Compound  Symmetry  Case  Method  Remark  Result  experimental value
cubic Ba2O6RuTa  Fm-3m  -  DFT-r2SCAN  -  total magnetic moment per atom 0.10 μB/atom  -
rhombohedral Al11O24V4  R3  -  DFT-HSE06  the magnetic order is undecided  total magnetic moment per atom 0.13 μB/atom  -
orthorhombic Ba2InN  Cmcm  -  r2SCAN+rVV10  -  total magnetic moment per atom 0.00 μB/atom  -
ErBO3  C2/c  -  DFT-r2SCAN  -  mean atomic volume 10.6 Å^3/atom  volume = 10.79 Å³/atom (293 K, diffraction)
rhombohedral Cu3S3Y  R-3  element: Cu, temperature: 600, vacancies: 4  PET-MAD corrected by r2SCAN, by classical dynamics  from a line fitted to a curved Arrhenius plot  Cu diffusion activation energy E_a (4% of Cu sites vacant, MD with a DFT-corrected MLIP) 0.61 eV  -
orthorhombic Mg11Ni24O36Sr  Cmmm  -  r2SCAN+U  -  E_f -1.82 eV per atom  -
AgHf3Ti8S16  P-3m1  -  DFT-r2SCAN  -  shear modulus μ 28 GPa; E-modulus 73 GPa  -
monoclinic Al2Bi2CaMn4O16Pb  Pm  -  r2SCAN+rVV10  -  shear modulus μ 53 GPa; E-modulus 137 GPa  -